According to HSE06 hybrid DFT, a neutral La-site vacancy (16-fold site) in La3Pt7Ag2 in C2/m (36-atom cell, from the pure elements) (remark: doubtful: it includes the strain energy of another functional's geometry) has a formation enthalpy of 2.57 eV.
According to HSE06 hybrid DFT, Au-site Ag in Zr2AuAl2 in C2/m (1 in 6) has an electronic DOS in a window of about ±0.4 eV centered on the Fermi energy of 0.422 states/eV per atom.
According to vdW-DF-C09, BaIrRhO6 in P312 has an electronic DOS in a window of about ±0.4 eV centered on the Fermi energy of 0.636 states/eV per atom.
When HgPo (Fm-3m) is measured, the volume is 30.52 Å³/atom (diffraction). At the PET-MAD-S 1.6 (machine-learned potential) level, mercury polonide (HgPo) in P3121 shows a volume of 34.4 Å³/atom.
In the lab, ZnSe0.5Te0.5 (alloy, F-43m) shows a band gap of 2.12 eV. At the DFT-LDA level, ordered ZnSe0.5Te0.5 in Pmm2 shows a theoretical largest spacing between adjacent energy levels near the Fermi level of 0.762 eV and a theoretical ε(lowest unoccupied) − ε(highest occupied) of 0.762 eV.
According to r2SCAN meta-GGA, Ta substituting for Sr in SrCaGe in P31m (1 in 9) has a substitution energy of 3.70 eV.
According to r2SCAN meta-GGA, W-site Au in epsilon-ditungsten carbide (1 in 18) has a lattice parameter along the a axis of 5.245 angstrom, a cell length c of 4.773 angstrom, an average of the 3 shortest interatomic distances from the doping site of 2.332 angstrom and a lattice volume change on a per-atom basis of 1.258 %.
According to DFT (PBEsol), the (001) surface plane of zinc metatitanate (ZnTiO3) in P-1 (10.0 Å film) has an electron affinity (EA) of 4.38 eV.
According to vdW-DF-cx, CsRb3K2Bi2 in P3m1 has a theoretical ε(lowest unoccupied) − ε(highest occupied) of 0.000 eV.
According to DFT (PBEsol), ordered GaP0.5As0.5 in Pmc21 has a ΔEf of -0.34 eV/atom.
According to SevenNet-0 (machine-learned potential), Li-site Ta in ilmenite-type lithium niobate (1 in 8) has a substitution energy of 1.10 eV.
At the r2SCAN meta-GGA level, TiSiC2 in R3m shows a lattice parameter along the a axis of 3.185 angstrom and a cell length c of 31.98 angstrom.
According to rev-vdW-DF2, SnGeS2Se2 in Cm has a ΔEf of -0.29 eV/atom.
According to r2SCAN+D3(BJ), Ru substituting for Bi (6-fold site) in BiO2 in P-1 (1 in 12) has a total magnetization of the cell of 3 μ_B and a highest spin magnetic moment among all atomic sites of 1.681 μ_B.
Experiment gives Ta2PdS6 (C2/m) a = 11.787, b = 3.272, c = 9.971 Å (diffraction, on the paper's own axes). At the r2SCAN+D3(BJ) level, Ta2PdS6 in C2/m shows a lattice parameter along the a axis of 11.84 angstrom, a b-axis lattice constant of 3.275 angstrom and a cell length c of 9.965 angstrom.
At the r2SCAN meta-GGA level, vanadium-site Cd in tetragonal scheelite bismuth vanadate (1 in 4) shows a substitution energy of 9.06 eV.
According to rVV10, Sn substituting for Al in Cu3AlTe4 in P-43m (1 in 4) (remark: doubtful: it includes the strain energy of another functional's geometry) has a substitution energy of 1.18 eV.
At the AM05 level, a neutral N self-interstitial in Ta4Al2CN in P-3m1 (32-atom cell) shows an electronic DOS in a window of about ±0.4 eV centered on the Fermi energy of 0.298 states/eV per atom.
According to r2SCAN meta-GGA, a neutral F-site vacancy (site 2 of 2) in post-perovskite sodium zinc fluoride (30-atom cell) has a displacement d_max of the most displaced host atom of 0.154 angstrom.
According to LDA (VWN), Zr2TaSi2 in P4/mbm has an electronic DOS in a window of about ±0.2 eV centered on the Fermi energy of 0.417 states/eV per atom.
According to HSE06 hybrid DFT, a neutral Mo vacancy in V2MoRu3 in P4/mmm (24-atom cell) has an electronic DOS in a window of about ±0.4 eV centered on the Fermi energy of 0.689 states/eV per atom.
At the SCAN+rVV10 level, Mg2Ga in R32 shows an electronic DOS in a window of about ±0.2 eV centered on the Fermi energy of 0.332 states/eV per atom.
Experiment gives undoped AgAlO2 (orthorhombic β, Pna21) a band gap of 2.95 eV. According to vdW-DF, Al-site Zr in β-silver aluminate (1 in 8) has a theoretical largest spacing between adjacent energy levels near the Fermi level of 0.939 eV and a theoretical ε(lowest unoccupied) − ε(highest occupied) of 0.000 eV.
According to r2SCAN meta-GGA, Sc-site Hf (14-fold site) in Sc3GeN in Cmcm (1 in 18) has an electronic DOS in a window of about ±0.4 eV centered on the Fermi energy of 0.590 states/eV per atom.